{"compound": "VN (vanadium mononitride)", "space_group": "P63/mmc, No. 194", "method": "WC", "near-Fermi-level density of states (DOS, window half-width ≈ 0.2 eV) [states/eV per atom]": 0.483, "average electron speed at the Fermi level [10⁵ m/s]": 2.682, "total energy with respect to the NaCl-type structure [meV atom⁻¹]": -91.38}
{"compound": "Al2TaNbO8 (aluminum tantalum niobium oxide)", "space_group": "Cm, No. 8", "method": "HSE06@PBE", "calculated band gap Eg [eV]": 5.67}
{"compound": "Mg2TiSiO6", "space_group": "R-3, No. 148", "system": "R-3-type order, 0% pairs of dissimilar atoms", "method": "LDA", "remark": "doubtful: it includes the strain energy of another functional's geometry", "relative energy vs. R3 ordering [meV atom⁻¹]": -0.100}
{"compound": "FeSe", "space_group": "P63/mmc", "system": "+1.5% uniaxial strain along [1-100]", "method": "PBEsol", "magnetic moment [μ_B/atom]": 0.91}
{"compound": "WMoTe4 (tungsten molybdenum telluride)", "space_group": "Pm, No. 6", "system": "(001) in-plane biaxial strain of +1%", "method": "PBE+D3(BJ)", "length of lattice vector a [Å]": 6.358, "unit-cell edge length b [Å]": 3.510, "unit-cell edge length c [Å]": 13.17, "mass density [g/cc]": 8.930, "mean NN distance [Å]": 2.732, "shortest Te–X distance (X in the first shell) [Å]": 2.686}
{"compound": "CaNb2O6", "space_group": "R3", "system": "on the lattice of PbNb2O6", "method": "HSE06@PBE", "calculated minimum direct band gap [eV]": 5.038}
{"compound": "rock-salt NaCl", "space_group": "Fm-3m", "system": "at 2 GPa", "method": "GW (G0W0 from PBE)", "calculated band gap Eg [eV]": 8.40, "experiment": "NaCl (Fm-3m) at ambient pressure: band gap 9.0 eV"}
{"compound": "Mg2YNi9", "space_group": "R-3m", "method": "PBE", "largest local magnetic moment (spin contribution) [Bohr magnetons]": 0.250}
{"compound": "SnGeSe2", "space_group": "Cmc21, No. 36", "method": "HSE06@PBE", "remark": "doubtful: the step to a band edge, which was taken from another method's bands, may not hold here", "calculated band gap Eg [eV]": 0.34}
{"compound": "Pb2SSe", "space_group": "R-3m, No. 166", "method": "LDA", "mean atomic volume [Å^3/atom]": 26.1}
{"compound": "AgCuAl3", "space_group": "P2/m", "system": "-0.5% uniaxial strain along [100]", "method": "PBEsol", "mean atomic volume [Å^3/atom]": 16.2}
{"compound": "NbMoS4 (niobium molybdenum sulfide)", "system": "2D sheet, isotropic in-plane strain of -2%", "method": "PBE", "workfunction [eV]": 5.96}
{"compound": "CuGaTi2O6 (copper gallium titanium oxide)", "space_group": "R3, No. 146", "system": "-0.8% uniaxial strain parallel to [1-100]", "method": "PBE", "average transverse strain [%]": 0.277}
{"compound": "Ge3Si3N8", "space_group": "R3, No. 146", "method": "HSE06", "calculated band gap Eg [eV]": 4.26}
{"compound": "Co2NiSi6 (cobalt nickel silicide)", "space_group": "Immm, No. 71", "method": "r²SCAN", "near-Fermi-level density of states (DOS, window half-width ≈ 0.2 eV) [states/eV per atom]": 0.221}
{"compound": "alpha-silicon nitride", "space_group": "P31c, No. 159", "system": "(0001) in-plane biaxial strain of -1.5%", "method": "HSE06@PBE", "calculated minimum direct band gap [eV]": 6.453, "experiment": "unstrained Si3N4 (P31c): optical gap 5.6 eV (powder, diffuse reflectance edge)"}